HSEsol run on LaSbSe (space group P4/nmm) finished: calculated band gap Eg = 0.0 eV
r²SCANh run on double perovskite barium manganese tungstate (space group Fm3̄m, cubic) finished: calculated band gap Eg = 2.8 eV
DD-r²SCANH with spin-orbit coupling run on LaSeBr (space group P4/nmm, tetragonal) finished: calculated band gap Eg = 3.7 eV
r2SCAN run on FeCo intermetallic (space group Fd3̄m, cubic) finished: calculated band gap Eg = 0.0 eV [experiment: FeCo (phase not stated): band gap = 0 eV (metallic, no gap)]
HSE06 run on LaAuSn (space group F-43m) finished: calculated band gap Eg = 0.3 eV
HSE06 run on defect chalcopyrite zinc thiogallate (space group I4̄, tetragonal) finished: calculated band gap Eg = 3.5 eV
HSE06 run on SrHgO2 (space group C2/c) finished: calculated band gap Eg = 4.0 eV
optB86b-vdW run on Bi₄GeTe₇ (space group P3̄m1, trigonal) finished: calculated band gap Eg = 0.4 eV [experiment: band gap = 0.22 eV (0 K, intrinsic conductivity against temperature)]
r²SCAN+rVV10 run on cesium bismuth sulfide (Cs₃BiS₃) (space group P2₁3, cubic) finished: calculated band gap Eg = 2.7 eV
PBE run on manganese beryllium silicide (Mn₂Be₃Si) (space group P6₃/mmc, hexagonal) finished: calculated band gap Eg = 0.0 eV
HSE06 run on sodium palladium carbide (Na₂PdC₂) (space group P3̄m1, trigonal) finished: calculated band gap Eg = 1.5 eV [experiment: smallest direct gap = 2.09 eV (powder, diffuse reflectance)]
HSE06 run on K2ZnPo2 (space group Ibam) finished: calculated band gap Eg = 2.0 eV